Calculated properties

RhPt8Al2 (C2/m), (001) surface, 5.9 Å film / HSEsol (remark: doubtful: it includes the strain energy of another functional's geometry) / specific surface energy: 2.02 J/m2
CoAuCu4Sn6 (C2/m), (100) face, 6.2 Å film / HSE06 hybrid DFT / work function: 4.39 eV
Ba4N2HBr (R-3m), (11-20) face, 10.0 Å film / HISS / CBM depth below vacuum: 1.09 eV
Fe3Ge (Pm-3m) / HSE06 hybrid DFT / electronic density of states near the Fermi level (within about 0.2 eV): 0.257 states/eV per atom / spin polarisation of the electronic states near the Fermi level: -1.11 % / maximum atom-resolved spin moment: 2.867 μB; vs experimental value: ordered moment = 2.2 μB (for Fe, by magnetisation measurements)
ZnHfN2 (I-42d), S_N center, 1 in 16 / r2SCAN meta-GGA (remark: doubtful) / substitutional energy: 1.35 eV
AlB4N5 (Imm2), P_N center (next to 3 B), 1 in 25 / HSE06 hybrid DFT / lattice constant a: 2.676 Å / b-axis lattice constant: 13.51 Å / c-axis length: 3.799 Å / mean dopant–neighbour distance over the 3 closest atoms: 1.823 Å / relative change in volume per atom: 3.615 %
MgTiPd (P4/nmm) / v2-sregTM / electronic density of states near the Fermi level (within about 0.4 eV): 0.614 states/eV per atom
Ca4CdAg3 (Im-3m) / r2SCAN+SOC / calculated energy band gap: 0.00 eV
SrZrAs2O8 (C2/m), Sn_As center, 1 in 6 / HSE06 hybrid DFT / calculated largest spacing between adjacent energy levels near the Fermi level: 2.831 eV / calculated gap between the highest occupied and lowest unoccupied levels: 2.586 eV / total spin magnetic moment of the cell: 1 μB / maximum atom-resolved spin moment: 0.855 μB
hexagonal YGaO3 (P63cm) / DSH / calculated energy band gap: 5.93 eV
CsCl-type NpAs (Pm-3m) / DFT (PBEsol) / compression modulus: 106 GPa; vs experimental value: NpAs (Fm-3m): bulk modulus = 70 GPa (high-pressure X-ray diffraction)
KRhTe2 (P-3m1) / r2SCAN meta-GGA / enthalpy of formation: -0.75 eV/atom
Ag5Cu2 (R-3m), (11-20) surface, 7.0 Å film / AM05 (remark: doubtful) / electronic density of states near the Fermi level (within about 0.2 eV): 0.334 states/eV per atom
Pb6S2TeSe3 (C2) / TPSSh / calculated energy band gap: 0.85 eV
RhPt2Cu8 (C2/m), (100) surface, 12.7 Å film / HSE06 hybrid DFT / work function: 5.04 eV
AuAgS4 (P2/c), neutral Ag_Au center, 24-atom cell / r2SCAN meta-GGA / mean radial displacement of the defect's first coordination shell (positive outward): 0.040 Å / maximum atomic displacement in the host lattice: 0.043 Å
thortveitite-type indium pyrosilicate / r2SCAN meta-GGA / crystal density: 4.991 g cm⁻³ / average nearest-neighbor distance: 1.717 Å / lattice constant a: 6.657 Å / b-axis lattice constant: 8.648 Å / c-axis length: 4.716 Å / angle between the a and c axes of the conventional cell: 102.8 °; vs experimental value: density = 5112 kg/m³, a = 6.626, b = 8.604, c = 4.707 Å (single crystal, 300 K, single-crystal X-ray diffraction, on the paper's own axes)
ScMo2AlIn3 (Fmm2) / r2SCAN meta-GGA / compression modulus: 126 GPa
Sn3PtS5Te3 (Cm) / DFT (PBEsol) / electronic density of states near the Fermi level (within about 0.4 eV): 0.228 states/eV per atom
Co2Pt (I41/amd), (001) surface, 21.9 Å film / DFT (PBEsol) / work function: 5.15 eV
LaFeSi3 (I4mm) / DFT-LDA / electronic density of states near the Fermi level (within about 0.2 eV): 0.456 states/eV per atom
In4Ga4SSe7 (Cm), neutral S_In center (site 3 of 4), 48-atom cell, from the pure elements / DFT-LDA (remark: doubtful: it includes the strain energy of another functional's geometry) / formation enthalpy: 2.18 eV
Sc2InN (Cmcm), (001) surface, 4.5 Å film / HSE06 hybrid DFT / electronic density of states near the Fermi level (within about 0.2 eV): 0.360 states/eV per atom
Zr2FeIn, (110)-oriented film, about 9 Å thick (on the ordered crystal's own axes) / DFT (PBEsol) / electronic density of states near the Fermi level (within about 0.2 eV): 0.715 states/eV per atom / maximum atom-resolved spin moment: 0.000 μB
RbLiCdS2 (C2/m) / HISS / electron effective mass: 0.30 mₑ
strontium metasilicate (Pm-3m), Rh_Si center, 1 in 8 / r2SCAN meta-GGA / lattice constant a: 3.696 Å / mean dopant–neighbour distance over the 6 closest atoms: 1.974 Å / relative change in volume per atom: 3.158 %
SrAl (R-3m) / r2SCAN+rVV10 / enthalpy of formation: -0.23 eV/atom
vanadium disilicide (P3212), Zn_Si center, 1 in 18 / SevenNet-l3i5 (machine-learned potential) / substitutional energy: 1.02 eV
TaNbWMo (Cmm2), neutral Nb-on-Mo antisite, 36-atom cell, from the pure elements / OFR2 (remark: doubtful: it includes the strain energy of another functional's geometry) / formation enthalpy: 0.09 eV
TiRhCoZn (F-43m), (110) surface, 8.3 Å film / r2SCAN+rVV10 / specific surface energy: 2.63 J/m2
ScNiSn (F-43m), (110) face, 10.8 Å film / r2SCAN+rVV10 / electronic density of states near the Fermi level (within about 0.2 eV): 0.642 states/eV per atom
HfTi2V2N5 (I4/mmm), (110) surface, 8.5 Å film / TM / work function: 2.86 eV